Formula & Symmetry & Case & Method & Remark & Result & experimental value \\
\hline
Hf1 O6 Sr2 Ti1 & Amm2, orthorhombic & - & vdW-DF-cx & - & electron effective mass 1.80 m₀ & - \\
S1 Se2 Te1 Zn4 & P$\bar{4}$2m, tetragonal & - & PW91 & - & cell volume per atom 25 Å³/atom & - \\
cubic strontium titanium oxide & - & -2.4% uniaxial strain parallel to [110] & DFT (r2SCAN) & doubtful & m$_h$* (harmonic average over directions) 1.154 m₀ & - \\
V2Ir2O7 & Fd-3m & - & PBE+U & - & largest local magnetic moment (spin contribution) 1.960 μB & - \\
Hg2STe & P-4m2 & -0.5% biaxial strain in the (001) plane & MACE-MPA-0 (machine-learned potential) & - & total energy per atom referenced to zero strain 0.184 meV/atom; mean in-plane stress σ$_∥$ (positive = tensile) -0.184 GPa & - \\
In2 K2 O7 V2 & P1, triclinic & - & DFT (r2SCAN) & - & magnetization M 0.3 Bohr magnetons per atom & - \\
Cd2 Hg1 S2 Se1 & P3m1, trigonal & (0001) in-plane biaxial strain of -2.4% & hybrid DFT (HSE06) & - & calculated band gap 1.1 eV & - \\
Zr2Ni2ZnGe & Amm2 & +2% uniaxial strain along [010] & DFT-PBE & - & N(E) within ~0.4 eV of E$_F$ 0.978 states/eV per atom; spin polarization near the Fermi level 8.57 %; largest local magnetic moment (spin contribution) 0.343 μB; total energy per atom referenced to zero strain 3.214 meV/atom; uniaxial stress (+ tensile, − compressive) 3.318 GPa & - \\
wurtzite CuCl & P63mc & -2% uniaxial strain along [1-100] & GFN1-xTB (tight binding) & - & total energy per atom referenced to zero strain 0.933 meV/atom; uniaxial stress (+ tensile, − compressive) -0.703 GPa & - \\
Co2 O4 Pd1 Pt1 & C2/m, monoclinic & +3% uniaxial strain parallel to [001] & revPBE & - & N(E) within ~0.2 eV of E$_F$ 0.191 states/eV per atom & - \\
CsCoCl3 & P63/mmc & - & HSE03 & - & largest local magnetic moment (spin contribution) 2.665 μB & ordered moment 3.11 μB (for Co, extrapolated to 0 K, by neutron diffraction, on a single crystal) \\
Ba1 Bi2 Co2 O1 & P4/mmm, tetragonal & (001) in-plane biaxial strain of -1.5% & DFT-PBE & - & ε$_⊥$ (normal to the (001) plane) 2.086 % & - \\
Mg2ZnO3 & I4/mmm & +1.5% biaxial strain in the (001) plane & hybrid DFT (HSE06) & - & calculated lowest direct bandgap 4.993 eV & - \\
Al2 La1 Lu1 O6 & I$\bar{4}$2m, tetragonal & (100) in-plane biaxial strain of +2.4% & hybrid DFT (HSE06) & - & calculated band gap 5.2 eV & - \\
Co2 Nb1 Ru1 & Pmm2, orthorhombic & - & DFT-PBE & - & cell volume per atom 13 Å³/atom & - \\
K4ZnP2 & R-3m & - & DFT (r2SCAN) & - & ⟨ε$_∞$⟩ 4.246 & - \\